Computed values

Q: What does MS2 give for TaRu2Sb (space group P4/mmm)?
A: The formation enthalpy is -0.1 eV per atom.

Task: estimate the EAM (force field) result for CoNi5 (space group Cmmm).
Answer: G_H 81.68 GPa, Hill-averaged Young's modulus 212.8 GPa, ν (Hill average) 0.303, speed of sound (longitudinal, polycrystalline) 5.691 km s⁻¹, transverse wave speed c_T in a polycrystalline solid 3.027 km s⁻¹ and Debye temperature Θ_D from the average sound velocity 453.6 K

Task: estimate the PBEsol result for zircon-type ScVO4 (space group I4_1/amd).
Answer: volume 12 Å3/atom
In the lab, ScVO4 (I41/amd) shows a volume of 11.72 Å³/atom (diffraction).

Task: estimate the HSE12s result for MgTiPtIr (space group F-43m).
Answer: mean density of states in a window of roughly ±0.2 eV centred on E_F 0.529 states/eV per atom and average Fermi velocity 5.419 10⁵ m/s

Q: What does PET-OMAD-S (machine-learned potential) give for InGeSb (space group P2_13) (remark: without LO-TO splitting)?
A: The highest phonon wavenumber at q = 0 (without LO–TO splitting) is 170 cm^-1.

Task: estimate the LDA result for Ca2Ag (space group I4/mmm).
Answer: mean density of states in a window of roughly ±0.2 eV centred on E_F 0.802 states/eV per atom and average Fermi velocity 4.411 10⁵ m/s

Q: What does LDA give for Cs2V2TeSSe4 (space group P1)?
A: The mixing enthalpy with respect to P-1 CsVSSe2 and P-1 CsVTeSe2 is 13.54 meV/atom.

Q: What does rVV10 give for SrPb2O2I2 (space group C2/m) (+2% biaxial strain in the (001) plane)?
A: The frequency of the lowest Γ-point optical mode (negative values denote imaginary frequencies) is 36.59 cm^-1.

Task: estimate the r2SCAN result for Nb3Ru (space group Fm-3m) (at 15 GPa).
Answer: mean density of states in a window of roughly ±0.2 eV centred on E_F 0.505 states/eV per atom and average Fermi velocity 5.923 10⁵ m/s

Q: What does r2SCAN give for FePt2Ni (space group P4/mmm) (-1.5% uniaxial strain along [001])?
A: The frequency of the lowest Γ-point optical mode (negative values denote imaginary frequencies) is 105.5 cm^-1.

Task: estimate the SevenNet-l3i5+D3(BJ) (machine-learned potential) result for rhombohedral Bi2Te3 (space group R-3m) (-1.5% uniaxial strain along [11-20]) (remark: without LO-TO splitting).
Answer: highest phonon wavenumber at q = 0 (without LO–TO splitting) 140 cm^-1
In experiments on unstrained Bi2Te3 (tetradymite, R-3m), the highest zone-centre phonon is 134 cm⁻¹ (Raman spectroscopy).

Task: estimate the PBEsol result for NaAgGa2Te4 (space group I-4).
Answer: CBM effective mass 0.10 m₀